Computed values

Crystal, Space group, System, expt., Theory, Remark, Result
SrCa₃Zr₄O₁₂, "Pm, monoclinic", -, -, rSCAN, doubtful: it includes the strain energy of another functional's geometry, ΔE_mix vs. Pnma SrZrO₃ and Pnma CaZrO₃ 7.105 meV/atom
Cu₂SnS₃, "Imm2, orthorhombic", -, Cu2SnS3 (Cc): volume 20.11 Å³/atom (diffraction), DFT (PBEsol), -, volume 20 Å³/atom
YBiO₄, "C2/c, monoclinic", "(010) surface, film thickness 5.5 Å", -, HSE06 hybrid DFT, -, EA 5.0 eV
ZrIrRhIn, "I4̄m2, tetragonal", "cobalt substituting for iridium (Co_{Ir}), on 1 of 8 sublattice sites", -, r2SCAN meta-GGA, -, length of lattice vector a 4.349 angstrom; unit cell dimension c 7.141 angstrom; average distance from the impurity site to the 12 nearest atoms 2.877 angstrom; atomic volume change ΔΩ/Ω_0 -0.626 %
Mg₂Y₃Sc, "P4/mmm, tetragonal", "(101) surface, film thickness 10.4 Å", -, DFT-LDA, doubtful: it includes the strain energy of another functional's geometry, specific surface energy 1.2 J m-2
YScInN₃, "P4/nmm, tetragonal", "(100) surface, film thickness 6.6 Å", -, HSE06 hybrid DFT, doubtful: it includes the strain energy of another functional's geometry, specific surface energy 2.0 J m-2
VMo₄, "C2/m, monoclinic", "(100) surface, film thickness 18.9 Å", -, WC, -, average DOS within approximately ±0.2 eV of the Fermi level 0.695 states/eV per atom
Cu₃Ga₃Se₂Te₄, "Cc, monoclinic", "phosphorus substituting for selenium (P_{Se}) (site 1 of 2), on 1 of 4 sublattice sites", -, AM05, -, calculated largest eigenvalue gap in the neighborhood of the Fermi level 0.428 eV; calculated gap between the highest occupied and lowest unoccupied levels 0.000 eV
SnPtS₂Se₂, -, "neutral vacant selenium site (Va_{Se}) (next to 1 Pt and 2 Sn) in a sheet, 36-atom cell, μ_i = μ_i(pure element)", -, HSE06 hybrid DFT, -, formation enthalpy 1.2 eV
CrMoAs₂, "Pmc2₁, orthorhombic", "(110) surface, film thickness 14.5 Å", -, SevenNet-0 (machine-learned potential), -, specific surface energy 0.8 J m-2
Pd2NiZn, P4/mmm, "Cd substituting for Zn, 1 in 8", -, rMS-RPBEl, "doubtful: the cells may be in different spin or electronic states, so their differences needn't come from the stated change", average DOS within approximately ±0.4 eV of the Fermi level 0.680 states/eV per atom
CoSn₄, "P4/nbm, tetragonal", "(100) surface, film thickness 12.4 Å", -, r2SCAN meta-GGA, -, specific surface energy 0.8 J m-2
CaPdBi, -, "(100)-cut slab, film thickness ~11 Å, plane indexed on the ordered lattice", -, DFT (PBEsol), -, length of lattice vector a 4.715 angstrom; length of lattice vector b 8.088 angstrom; mean nearest-neighbor separation 2.819 angstrom; separation of the outermost nuclei along the surface normal 10.96 angstrom
KNaLi₂Ti₂Cr₂Se₈, "C2/m, monoclinic", -, -, r2SCAN meta-GGA, -, crystallographic density D_x 4.489 g cm⁻³; mean nearest-neighbor separation 2.656 angstrom; length of lattice vector a 13.12 angstrom; length of lattice vector b 7.562 angstrom; unit cell dimension c 8.053 angstrom; cell angle beta (conventional cell) 122.8 deg
Co2Al5, P63/mmc, "Ru substituting for Al (next to 6 Al and 6 Co), 1 in 20", -, r2SCAN meta-GGA, -, length of lattice vector a 7.568 angstrom; unit cell dimension c 7.646 angstrom; average distance from the impurity site to the 12 nearest atoms 2.554 angstrom; atomic volume change ΔΩ/Ω_0 0.495 %
In₂Al₅P₄As₃, "R3m, rhombohedral", "neutral vacant indium site (Va_{In}) (site 2 of 2), calculated in a cell of 42 atoms", -, r2SCAN meta-GGA, -, average outward displacement of the defect's nearest neighbors -0.312 angstrom; largest displacement of a host atom 0.450 angstrom
clinoenstatite-type MgGeO₃, -, "scandium substituting for magnesium (Sc_{Mg}) (site 2 of 2), on 1 of 8 sublattice sites", "undoped MgGeO3 (Pbca): optical gap 5.68 eV (polycrystal, 295 K, diffuse reflectance)", optB88-vdW, -, calculated largest eigenvalue gap in the neighborhood of the Fermi level 2.598 eV; calculated gap between the highest occupied and lowest unoccupied levels 0.000 eV
Mg₈YZn₄, "C2/m, monoclinic", "neutral vacant yttrium site (Va_{Y}), 52-atom cell, μ_i = μ_i(pure element)", -, AM05, doubtful: it includes the strain energy of another functional's geometry, formation enthalpy 2.4 eV
BaMgF₄, "Cmc2₁, orthorhombic", "(010) surface, film thickness 21.9 Å", bulk BaMgF4 (Cmc21): optical gap 9.5 eV (absorption onset from transmission and excitation spectra), HSE12, -, calculated band gap E_g 9.1 eV
Sr₄Zn₃Si, "Pmm2, orthorhombic", "neutral interstitial hydrogen (Hᵢ), 32-atom cell, μ_i = μ_i(pure element)", -, HSE06 hybrid DFT, doubtful: it includes the strain energy of another functional's geometry, formation enthalpy -0.6 eV
Sc2CF2, P-3m1, "sheet, 2 layers", -, DFT-LDA, -, ionisation energy 5.4 eV
MgPd2Ag6, C2/m, -, -, r2SCAN meta-GGA, -, enthalpy of formation -0.2 eV per atom
LaRhGa, P4/nmm, "(100) surface, 8.6 Å film", -, r2SCAN meta-GGA, -, average DOS within approximately ±0.2 eV of the Fermi level 0.657 states/eV per atom
Ca2Cu4Si3P, P4mm, -, -, r2SCAN meta-GGA, -, average DOS within approximately ±0.4 eV of the Fermi level 0.248 states/eV per atom
MnZnTi₂O₆, "R3, rhombohedral", "indium substituting for zinc (In_{Zn}), on 1 of 4 sublattice sites", -, r2SCAN meta-GGA, -, length of lattice vector a 5.124 angstrom; unit cell dimension c 14.12 angstrom; average distance from the impurity site to the 6 nearest atoms 2.175 angstrom; atomic volume change ΔΩ/Ω_0 1.678 %
La2Pd3Ge5, C2/c, "neutral Ge-on-Pd antisite (5-fold site), 40-atom cell", -, HSEsol, -, average DOS within approximately ±0.4 eV of the Fermi level 0.266 states/eV per atom
NbIr, "Pmma, orthorhombic", "(100) surface, film thickness 6.8 Å", -, r2SCAN meta-GGA, -, specific surface energy 2.5 J m-2
BaAl₂Ti₂O₈, "P3̄, trigonal", "(101̄1) surface, film thickness 12.3 Å", -, DFT (PBEsol), -, ionisation energy 6.6 eV
La₂Sc₃, "R3̄m, rhombohedral", -, -, r2SCAN meta-GGA, -, length of lattice vector a 3.478 angstrom; unit cell dimension c 41.39 angstrom; crystallographic density D_x 4.740 g cm⁻³; mean nearest-neighbor separation 3.352 angstrom; min. internuclear distance 3.217 angstrom
Hf₂Ti₄In₃, "C2/m, monoclinic", "neutral antisite hafnium on the titanium sublattice (Hf_{Ti}) (next to 1 Hf, 6 In and 5 Ti), 27-atom cell, μ_i = μ_i(pure element)", -, r2SCAN meta-GGA, -, formation enthalpy 0.0 eV
Sr₂ZnGeN, "P1̄, triclinic", "neutral vacant germanium site (Va_{Ge}), calculated in a cell of 30 atoms", -, r2SCAN meta-GGA, -, average outward displacement of the defect's nearest neighbors 0.182 angstrom; largest displacement of a host atom 0.239 angstrom
Ga₃Al₅P₆As₂, "Pm, monoclinic", "neutral antisite arsenic on the phosphorus sublattice (As_{P}) (site 1 of 6), calculated in a cell of 32 atoms", -, r2SCAN meta-GGA, -, average outward displacement of the defect's nearest neighbors 0.059 angstrom; largest displacement of a host atom 0.064 angstrom